First-principles data

Sr2CaB6O12 in R-3 / MACE-MPA-0 (machine-learned potential) / compression modulus: 57 GPa
Zr2S2SeTe in Pm / HSE06 / electron effective mass m*: 1.67 m0
EuHg2 in P6/mmm / N12 / magnetic moment per atom: 2.33 μB/atom
Ga2AlB2N5 in Imm2 / r2SCAN / optical transition energy (median): 9.751 eV
ScMnFe2C in P4/mmm / PET-OMat-S (machine-learned potential) / V/N: 11.5 Å³/atom
MoPt3 in Pm-3m, +0.75% biaxial strain in the (001) plane / r2SCAN / DOS near EF (about ±0.2 eV): 0.706 states/eV per atom / average vF: 3.716 10⁵ m/s / spin polarization P close to the Fermi level: 69.65 % / max. atomic spin moment ms: 1.690 Bohr magnetons / E(ε) − E(0): 1.616 meV atom⁻¹ / average in-plane stress (tensile positive): 2.389 GPa
Hg3Pb4S3Se4 in R3m / HSE06 / calculated min. direct gap: 0.949 eV
BaWAs3 in C2/m / LAK / DOS near EF (about ±0.2 eV): 0.337 states/eV per atom
LuAuSSe in C2/m / PBEsol / enthalpy of formation: -1.10 eV/atom
IrMn in P4/mmm, +0.5% biaxial strain in the (001) plane / r2SCAN / DOS near EF (about ±0.4 eV): 1.107 states/eV per atom / max. atomic spin moment ms: 3.489 Bohr magnetons / orbital contribution to the magnetic moment of the most magnetic element: 0.074 Bohr magnetons / E(ε) − E(0): 0.556 meV atom⁻¹ / average in-plane stress (tensile positive): 1.156 GPa
Pb2BiNbO6 in C2/m / mBJ / hole eff. mass (directional harmonic avg.): 0.514 m0
LuGaB2O6 in R-3, -3% biaxial strain in the (0001) plane / PBEsol / hole eff. mass (directional harmonic avg.): 1.646 m0 / E(ε) − E(0): 22.15 meV atom⁻¹ / average in-plane stress (tensile positive): -11.88 GPa
Ag4WO5 in I4/m, -2% (001) biaxial strain / GAM / V/N: 15.0 Å³/atom
Pd6CdSb in P4/mmm, on the lattice of Pd6InSb / r2SCAN / DOS near EF (about ±0.2 eV): 0.634 states/eV per atom
Mg2HfZrRh2Ga2 in Fmm2 / r²SCAN+rVV10 / DOS near EF (about ±0.4 eV): 0.443 states/eV per atom
ordered Mg0.5Zn0.5ZrPt2 in R3m, ordering with R3m symmetry, 25% of pairs unlike / r2SCAN / volumetric mass density: 12.76 g/cc / nearest-neighbor distance averaged over all atoms: 2.674 Å / a-axis lattice constant: 4.571 Å / unit-cell edge length c: 45.40 Å
Mg6ZnAl in P4/mmm / TPSS / DOS near EF (about ±0.2 eV): 0.392 states/eV per atom
NbCu2Al in P6_3/mmc / PET-OMat-S (machine-learned potential) / lowest zone-centre optic mode frequency (negative when imaginary): 102.8 cm^-1
Y6OsO12 in R-3 / MACE-MPA-0 (machine-learned potential) (remark: without LO-TO splitting) / highest optical phonon frequency at Γ: 688 cm^-1
C14H16Cl2N2O6 in P-1, +1.2% biaxial strain in the (100) plane / r²SCAN+D4 / hole eff. mass (directional harmonic avg.): 4.587 m0
C28H30O2S2 in P-1, at 1 gigapascals / r²SCAN+D3(BJ) / V/N: 8.6 Å³/atom; vs lab value: C28H30O2S2 (P-1) at ambient pressure: volume = 9.95 Å³/atom (293 K, diffraction)
CsMg4SbP2 in P4/mmm / r2SCAN / calculated bandgap: 1.39 eV
Be2Sn2P3Sb in C2 / HSE06 / electron effective mass m*: 0.34 m0
Mg2Pb3S3Se2 in Imm2, +2% (001) biaxial strain / r2SCAN / V/N: 25.1 Å³/atom
Ag4SO5 in I4/m / PET-OMAD-S (machine-learned potential) / G_Hill: 48.10 GPa / E_Hill: 128.2 GPa / elastic stiffness constant C11: 190.0 GPa / elastic stiffness constant C12: 70.81 GPa / elastic stiffness constant C13: 111.1 GPa / elastic stiffness constant C33: 189.8 GPa
BaPbSn2O6 in Pmm2, -1.5% biaxial strain in the (010) plane / PBEsol / electron effective mass m*: 0.24 m0
AlGaS2Te in Pmm2, [100]–[001] shear strain: +1.5% / r2SCAN / hole eff. mass (directional harmonic avg.): 1.937 m0 / E(ε) − E(0): 0.431 meV atom⁻¹ / shear stress σs: 0.362 GPa
NbSn2S3Se3 in R3, at 4 GPa / rev-vdW-DF2 / R(589 nm): 37.26 % / real refractive index (589 nm): 3.192 / 589 nm extinction coefficient: 1.666 / real refractive index (193 nm): 1.532 / 193 nm extinction coefficient: 2.410
Sr2HfTiO6 in P4/mmm, at 2.5 GPa / MACE-MPA-0 (machine-learned potential) / V/N: 13.1 Å³/atom
VCuO2 in P63/mmc / r²SCAN+SOC / magnetic moment per atom: 0.47 μB/atom
MgCu2HfSe4 in I-4 / PET-OMAD-S (machine-learned potential) / lowest zone-centre optic mode frequency (negative when imaginary): 50.98 cm^-1
LaCuO3 in R-3c / BEEF-vdW / R(589 nm): 44.01 % / real refractive index (589 nm): 1.317 / 589 nm extinction coefficient: 2.010 / real refractive index (193 nm): 2.353 / 193 nm extinction coefficient: 0.414